compound & space group & measured & functional & lattice parameter a [Å] & c-axis length [Å] \\
\hline
Al3Ni2Ce & P6/mmm & a = 5.329, c = 4.052 Å (polycrystal, powder X-ray diffraction) & revPBE & 5.323 & 4.068 \\